First-principles data

formula	space group	case	experiment	functional	remark	result
Ca2Pd3Si	R-3m	-1% biaxial strain in the (11-20) plane	-	DFT (PBEsol)	-	average DOS within approximately ±0.2 eV of the Fermi level 0.347 states/eV per atom; energy difference ΔE with respect to the unstrained lattice 2.426 meV per atom; direction-averaged in-plane stress σip (positive for tension) -2.221 GPa
Au2F2SSeSr2	P4mm	-	-	r2SCAN meta-GGA	-	enthalpy of formation -2.10 eV atom⁻¹
Cd2Pb2SSe3	Pm	-	-	mTASK	-	me* 0.21 mₑ
Pt5Sr	P6/mmm	-	-	BEEF-vdW	-	average DOS within approximately ±0.2 eV of the Fermi level 0.665 states/eV per atom
Al4ScZr	F-43m	-	-	r2SCAN meta-GGA	-	lowest zone-centre optic mode frequency (negative when imaginary) 174.7 cm^-1
wurtzite CdSe	-	under uniaxial strain of +1.5% in the [11-20] direction, other dimensions fixed	-	r2SCAN meta-GGA	-	lowest zone-centre optic mode frequency (negative when imaginary) 35.14 cm^-1
Cu2LaNbTa	I-4m2	lattice parameters set to LaTaNbIr2 values	-	optB88-vdW	-	average DOS within approximately ±0.2 eV of the Fermi level 1.343 states/eV per atom
Y4Te3	R-3m	-	-	DFT-LDA	-	lowest zone-centre optic mode frequency (negative when imaginary) 58.97 cm^-1
Ga2Al5As5Bi2	R3m	-	-	HSE06 hybrid DFT	-	average DOS within approximately ±0.4 eV of the Fermi level 0.039 states/eV per atom
C2Hf4SSi	P-6m2	-	-	HSE06 hybrid DFT	-	average DOS within approximately ±0.2 eV of the Fermi level 0.284 states/eV per atom
stannite-type Cu2FeGeSe4	-	-	-	DFT (PBEsol)	-	volume 21.0 Å^3/atom
Al5NiPd4	P4/mmm	-	-	DFT (PBEsol)	-	enthalpy of formation -0.84 eV atom⁻¹
Hf2SSe2Te	P3m1	-	-	BEEF-vdW	-	average DOS within approximately ±0.2 eV of the Fermi level 0.223 states/eV per atom; GH 13.84 GPa; Young's modulus E in the Hill approximation 33.47 GPa; single-crystal elastic constant C11 92.93 GPa; single-crystal elastic constant C12 16.75 GPa; single-crystal elastic constant C13 2.56 GPa
Ca6Se8Zr	Fm-3m	(111)-plane biaxial strain: -2.4%	-	HSE06 hybrid DFT	-	calculated lowest direct bandgap 2.383 eV
CuLi2Rh3S6	R-3	-	-	DFT (PBEsol)	-	calculated energy gap 0.50 eV
AgIrSc2	P4/mmm	-	-	MACE-MPA-0 (machine-learned potential)	-	bulk modulus K 107 GPa
Ga2GeN4Zn	Pmm2	lattice parameters set to ZnGa2SnN4 values	unstrained Ga2GeN4Zn (alloy, P63mc): band gap = 3.02 eV	DFT (PBEsol)	doubtful: the gap is so narrow that the bands may be crossed or inverted	calculated energy gap 0.09 eV
HgCdSSe	P63mc	on the lattice of HgZnSSe	-	HSE06 hybrid DFT	-	calculated lowest direct bandgap 0.923 eV
NiPt7	Fm-3m	(001)-plane biaxial strain: -1%	-	MACE-MPA-0 (machine-learned potential)	-	volume 15.1 Å^3/atom
cubic NZr	-	-	resistivity = 13.6 μΩ cm (cubic (A1))	DFT (PBEsol)	-	ρ(300 K) 11.2 uOhm cm
GaNi4Ta	F-43m	-	-	PET-OMat-S (machine-learned potential)	without LO-TO splitting	top zone-centre optical mode 418 cm^-1
MgO3Zn2	Cmc21	-	-	SevenNet-l3i5 (machine-learned potential)	-	volume 12.4 Å^3/atom
Be2Cd2HgTe5	R3m	-	-	PET-OMat-S+D3(BJ) (machine-learned potential)	-	lowest zone-centre optic mode frequency (negative when imaginary) 10.84 cm^-1
Ru2CuAl3	P2/m	-	-	DFT (PBEsol)	-	average DOS within approximately ±0.4 eV of the Fermi level 0.311 states/eV per atom; highest phonon frequency at q = 0 for the cell used in the calculation 391.5 cm^-1